First-principles data

Formula & Space group & System & Method & Remark & Result & lab value \\
\hline
nickel disulfide & No. 58 & (100) face, 18.1 Å slab & HSE06 & - & theoretical band gap 0.00 eV & bulk NiS2 (pyrite, Pa-3): band gap = 0.3 eV \\
ZrNb$_4$Mn$_5$ & No. 123 & (101) face, 6.0 Å slab & HSE06 & - & density of states within about 0.2 eV of the Fermi level 0.438 states/eV per atom; spin polarisation near the Fermi level -0.10 %; largest spin moment on one atom 4.222 μB & - \\
Ti$_3$Hf$_2$C$_2$N$_3$ & No. 166 & neutral H interstitial, 40-atom supercell & PBEsol & - & density of states within about 0.4 eV of the Fermi level 0.310 states/eV per atom & - \\
TaNb$_2$Si$_2$ & No. 127 & - & LDA & - & theoretical band gap 0.00 eV & - \\
Mg$_2$Cd$_8$S$_6$TeSe$_3$ & No. 6 & - & PBEsol+D3(BJ) & doubtful: it includes the strain energy of another functional's geometry & energy of mixing from MgCd4S3Se2 and MgCd4S3Te2 in the R3m structure 5.695 meV/atom & - \\
WMo$_2$S$_5$Te & No. 156 & neutral S vacancy (site 1 of 5), 36-atom supercell & HSE06 & - & theoretical gap between filled and empty levels 0.000 eV & - \\
RaSnF₆ & R3̄, no. 148 & (112̄0) face, 11.3 Å slab & HISS+SOC & - & theoretical smallest direct gap 8.628 eV & - \\
Hf$_3$Fe$_2$In & No. 123 & - & PBEsol & - & volume 17.1 Å³/atom & - \\
Ti5Si3 & P63/mcm & Na substituting for Si, 1 in 12 & r2SCAN & - & density of states within about 0.4 eV of the Fermi level 0.748 states/eV per atom & - \\
V$_2$RhPt$_3$ & No. 25 & - & PBEsol & - & bulk modulus 276 GPa & - \\
Ti$_4$Ru & No. 166 & (10$\bar{1}$0) face, 8.9 Å slab & HSE06 & - & density of states within about 0.2 eV of the Fermi level 0.560 states/eV per atom & - \\
K$_6$O$_2$Se & No. 162 & (11$\bar{2}$0) face, 10.3 Å slab & HISS+SOC & - & theoretical smallest direct gap 2.132 eV & - \\
Cu2CdSiS3Se & Cm & - & HSE06 & - & lattice constant a 7.852 Å; lattice constant b 7.819 Å; lattice constant c 6.534 Å; density 4.547 g/cm³; mean distance to the nearest neighbour 2.257 Å; β of the conventional cell 126.3 ° & - \\
LaNi$_4$B & No. 191 & Ga-for-B substitution, 1/6 substitution & HSE06 & - & density of states within about 0.4 eV of the Fermi level 0.335 states/eV per atom & - \\
MgVO2 & I41/amd & - & PBEsol+DMFT & - & largest lasting moment of a d shell in the paramagnet 2.890 μB; largest instantaneous moment of a d shell 2.968 μB & - \\
FeCo$_3$ & No. 166 & - & PBEsol & - & formation energy 0.05 eV/atom & - \\
Ir$_2$P$_3$N & No. 4 & - & N12 & - & electron effective mass 1.61 m_e & - \\
CsMgTlTe$_2$ & No. 12 & - & PBEsol & - & shear modulus (Hill average) 6.90 GPa; Young's modulus (Hill average) 17.77 GPa; Poisson's ratio (Hill average) 0.288; longitudinal speed of sound in a polycrystal 2.103 km/s; transverse speed of sound in a polycrystal 1.147 km/s; elastic Debye temperature 112.3 K & - \\
Ni$_2$Cu & No. 15 & (001) face, 8.1 Å slab & HSEsol & - & theoretical band gap 0.00 eV & - \\
IrNiSn$_4$ & No. 123 & (101) face, 7.2 Å slab & r2SCAN & - & surface energy 0.71 J/m2 & - \\
Ga2Te5 & I4/m & (101) surface, 10.3 Å film & HSE06 & - & theoretical smallest direct gap 1.691 eV & Ga2Te5 (I4/m): smallest direct gap = 1.36 eV (film, optical absorption corrected for scattering) \\
ZrI$_2$Cl & No. 38 & Br-for-I substitution (site 2 of 3), 1/16 substitution & HSE06+D3(BJ) & - & substitution energy -0.33 eV & - \\
Ba3SiO5 & I4/mcm & Mg substituting for Si, 1 in 4 & PBEsol & - & net spin moment of the cell 2 μB; largest spin moment on one atom 0.290 μB & - \\
CdHg$_2$Se$_2$Te & No. 36 & (100) face, 6.6 Å slab & HISS & doubtful: it includes the strain energy of another functional's geometry & surface energy 0.16 J/m2 & - \\